Calculated properties

## AgH4NTe4W (I-4)
TASK results
calculated lowest direct bandgap: 1.252 eV

## Na2Se (Cmcm), on the lattice of Ag2Se
HSE12s results
calculated lowest direct bandgap: 2.729 eV

## SnS2 (stannic sulfide) (Fd-3m)
HSE results
calculated lowest direct bandgap: 2.219 eV
measured: SnS2 (P-3m1): smallest direct gap = 2.88 eV (optical measurement)

## CSe2 (P42/mnm), at 4 GPa
GLLB-SC results
calculated lowest direct bandgap: 2.285 eV

## C9H9ClN2O2 (P-1), +0.8% biaxial strain in the (001) plane
r2SCAN+D3(BJ) results
calculated lowest direct bandgap: 2.750 eV

## C17H22B10 (P-1), at 6 GPa
HSE06+D3(BJ) results
calculated lowest direct bandgap: 2.489 eV
harmonic average of the effective mass of holes over crystal directions: 2.259 m_0

## In2O6SnSr (R-3)
HSE results
calculated lowest direct bandgap: 3.967 eV

## Pb3STeSe (C2/m), +2.4% biaxial strain in the (100) plane, other dimensions held
HSE results
calculated lowest direct bandgap: 0.989 eV
strain energy: 10.05 meV/atom
⟨σ∥⟩ (tension positive): 1.948 GPa

## Pb4GeSTe4 (I4mm)
HSE results
calculated lowest direct bandgap: 1.021 eV

## CsHI2 (I4/mcm), -1.5% uniaxial strain along [100]
RS-DDH results
calculated lowest direct bandgap: 5.951 eV

## Pb2S3TeZn2 (Amm2), at 2 GPa
HSE results
calculated lowest direct bandgap: 1.671 eV

## ZnS2C2Se6F6 (R-3), at 2 GPa
HSE06+D3(BJ) results
calculated lowest direct bandgap: 0.830 eV